Computed values

With phonons at Γ and the response to a field (r2SCAN+rVV10), we obtain for BiScTeO6 (space group P-31c) a relative permittivity ε_r (static, AMSET input) of 25.9 and an effective PO phonon energy ħω_PO of 49 meV.
Calculations on monoclinic BiSc3S6 (space group P2_1/m) with perturbation theory (r2SCAN) yield an AMSET input high-frequency relative permittivity of 9.3.
With r2SCAN+DMFT at 600 K with a fixed double counting, we obtain for DyFe2Si2 (space group I4/mmm) a relative change in resistivity for a tenfold reduction in the assumed scattering rate of 28 % and a κ_el (DMFT, PM phase, T = 600 K) of 13.1 W/mK.
With rev-vdW-DF2, we obtain for tetragonal Ta2Te (space group P4/nmm) a magnetic moment of 0.00 μ_B/atom.
Measurements on MgGeO3 (Pbca) find an optical gap of 5.68 eV (polycrystal, 295 K, diffuse reflectance). With r2SCANh, we obtain for MgGeO3 ilmenite a calculated band gap of 5.92 eV.
Calculations on rhombohedral CuSbP2Se6 (space group R-3) with r2SCAN+rVV10 yield a ρ of 4.82 g/cm^3, an energy above the lowest-energy combination of other phases of 10 meV/atom and a cohesive energy (E_coh) of 3.19 eV atom⁻¹.
With r2SCAN+rVV10, we obtain for orthorhombic RaMgF4 (space group Cmcm) a magnetic moment of 0.00 μ_B/atom.
Calculations on α-Mg2V2O7 with HSE06 yield a calculated band gap of 4.78 eV.
Calculations on cubic Rb2HgAsI6 (space group Fm-3m) with r2SCAN+rVV10, from the Fermi surface yield a mean plasma frequency of 2.79 eV.
Calculations on the (210) surface of Mg3ZnO4 (space group Pmn21) with r²SCAN yield a specific surface energy of 1.39 J/m^2.
Calculations on hexagonal In2Se2S (space group P6_1) with r²SCAN yield a heat of formation of -0.70 eV atom⁻¹.
Measurements on ZnS (phase not stated) find a refractive index of 2.356 (Ag-activated). Measurements on ZnS (wurtzite, P63mc) find a size of the birefringence of 0.004 (single crystal, at 1400 nm). Calculations on 8H-ZnS with r2SCANh, of the electrons alone, at long wavelengths yield a linear birefringence of 0.008 and a RI of 2.275.
Calculations on tetragonal ordered LiIn0.5Al0.5Te2 (space group I-4) with r²SCAN yield a magnetic moment of 0.00 μ_B/atom.
Experiment gives LiGe2N3 (Cmc21) an optical gap of 3.9 eV (at room temperature, by diffuse reflectance, on a powder). With HSE06, we obtain for orthorhombic LiGe2N3 (space group Cmc2_1) a calculated direct gap E_g^dir of 4.16 eV.
Calculations on orthorhombic ordered Sn0.875Ge0.125O2 (space group Immm) with HSE06 yield a calculated band gap of 2.84 eV.
With r²SCAN, we obtain for the (111) surface of monoclinic double perovskite Sr2YNbO6 a specific surface energy of 1.18 J/m^2.